Calculated properties

r²SCAN run on Mo4Ta3 (101) surface in I4/mmm, No. 139, 9.5 Å film finished: work function = 3.7 eV
mBEEF run on GaZn7Ag4Mg4 in C2, No. 5, far pair finished: density of states within about 0.4 eV of the Fermi level = 0.282 states/eV per atom
HSEsol run on Y3Ge2Si2 (001) surface in C2/m, No. 12, 20.0 Å film finished: density of states within about 0.2 eV of the Fermi level = 0.355 states/eV per atom
PET-OMAD-S (machine-learned potential) run on Mg5CaAs4 in P-3m1, No. 164 finished: volume = 22 Å³/atom
LAK run on MnAuSb in F-43m finished: density of states within about 0.4 eV of the Fermi level = 0.258 states/eV per atom, spin polarisation near the Fermi level = -20.12 %, largest spin moment on one atom = 4.422 μB; vs experimental value: ordered moment = 4.2 μB (for Mn)
r²SCAN run on Sc4AsS3 (100) surface in I4/mmm, No. 139, 5.2 Å film finished: surface energy = 0.6 J/m2
HSE06 run on Sn2HgMgAs4 in I-4, No. 82, lead substituting for tin (site 1 of 2), 1 in 8 finished: calculated widest gap near the Fermi level = 0.260 eV, calculated gap between filled and empty levels = 0.260 eV
WC run on NiWO4 in P2/c (remark: not the ground state) finished: largest spin moment on one atom = 1.555 μB; vs experimental value: ordered moment = 2.25 μB (single crystal, for Ni, single-crystal neutron diffraction)
SCAN run on Fe4RuSi7 in Amm2, far pair finished: density of states within about 0.4 eV of the Fermi level = 0.539 states/eV per atom
TASK run on GaMnLa3S7 in P6_3, No. 173 (remark: not the ground state) finished: largest spin moment on one atom = 4.489 μB
optPBE-vdW run on AlCu3Ca2Ge4 in P-4m2, No. 115 finished: density of states within about 0.4 eV of the Fermi level = 0.281 states/eV per atom
PBEsol run on AgPtRh in P4/nmm, No. 129 finished: energy of formation = 0.0 eV/atom
PBEsol run on Ti2IrRh9 in P4/mmm, neutral Rh vacancy (site 2 of 4), 48-atom cell, from the pure elements finished: defect formation energy = 2.9 eV
HSE06 run on AgAu3Sn in C2/c, (010) surface, 14.8 Å film finished: calculated band gap = 0.0 eV
r²SCAN run on CdZn7S6Se2 in P3m1, neutral Cd-on-Zn antisite (site 6 of 7), 48-atom cell, from the pure elements finished: defect formation energy = 0.5 eV
PBEsol run on β′-MoO3 in P2_1/c, No. 14, nickel substituting for molybdenum (site 1 of 2), 1 in 8 finished: calculated widest gap near the Fermi level = 0.351 eV, calculated gap between filled and empty levels = 0.351 eV; vs experimental value: undoped MoO3 (orthorhombic alpha-MoO3, Pnma): band gap = 3.2 eV
PBEsol run on GeSiO4 in Cc finished: calculated band gap = 4.5 eV
HSE06 run on Cu2AgNi (11-20) surface in R-3m, No. 166, 3.9 Å film (remark: doubtful: it includes the strain energy of another functional's geometry) finished: surface energy = 1.0 J/m2
r²SCAN run on Sr6Rh2Ag in P-31m, Pd substituting for Rh, 25% Pd finished: density of states within about 0.4 eV of the Fermi level = 0.551 states/eV per atom
HSE06 run on GaP (001) surface in P4_2/mnm, No. 136, 7.7 Å film finished: electron affinity = 3.8 eV; vs experimental value: GaP (F-43m): electron affinity = 3.75 eV
r²SCAN+D4 run on InNa5O4 (010) surface in Pmmn, No. 59, 11.4 Å film finished: electron affinity = 1.9 eV
PBEsol run on InIr4Se8 (001) surface in F-43m, No. 216, 10.6 Å film finished: work function = 5.1 eV
r²SCAN run on TaNb2VO8 in P2/m, No. 10 finished: density of states within about 0.4 eV of the Fermi level = 0.326 states/eV per atom, spin polarisation near the Fermi level = 65.03 %, largest spin moment on one atom = 1.970 μB
HSE06 run on SnGe4S2Te3 in Cm, No. 8, neutral tellurium-site vacancy (site 3 of 3), 30-atom cell, from the pure elements (remark: doubtful: it includes the strain energy of another functional's geometry) finished: defect formation energy = 1.9 eV
PBEsol run on InRhGd4 in F-43m, No. 216 finished: elastic constant C44 = 26.40 GPa, largest spin moment on one atom = 7.159 μB, Poisson's ratio (Hill average) = 0.307
r²SCAN run on AlRbSbH (11-20) surface in R3m, No. 160, 8.7 Å film finished: electron affinity = 2.4 eV
HISS run on Sc2O2ClBr in Pmm2, No. 25 finished: calculated smallest direct gap = 5.712 eV
PBEsol run on ordered Ba0.5Sr0.5Au2 (11-20) surface in P6/mmm, No. 191, 7.1 Å film finished: work function = 3.4 eV
MEAM (force field) run on Pt5Ti in Cmmm, No. 65 finished: shear modulus (Hill average) = 75.24 GPa, Young's modulus (Hill average) = 206.2 GPa, Poisson's ratio (Hill average) = 0.370, longitudinal speed of sound in a polycrystal = 4.428 km/s, transverse speed of sound in a polycrystal = 2.011 km/s, elastic Debye temperature = 272.4 K
PBEsol run on Cu2Ni7 (11-20) surface in P-31m, No. 162, 6.4 Å film finished: surface energy = 2.5 J/m2
r²SCAN+D4 run on ZnHg2CdTe4 in P-42m, No. 111, indium substituting for zinc, 1 in 4 finished: calculated widest gap near the Fermi level = 0.288 eV, calculated gap between filled and empty levels = 0.000 eV
r²SCAN+rVV10 run on Ti2Si3 in P6_3/mmc, No. 194, neutral titanium-site vacancy, 40-atom cell finished: density of states within about 0.4 eV of the Fermi level = 0.489 states/eV per atom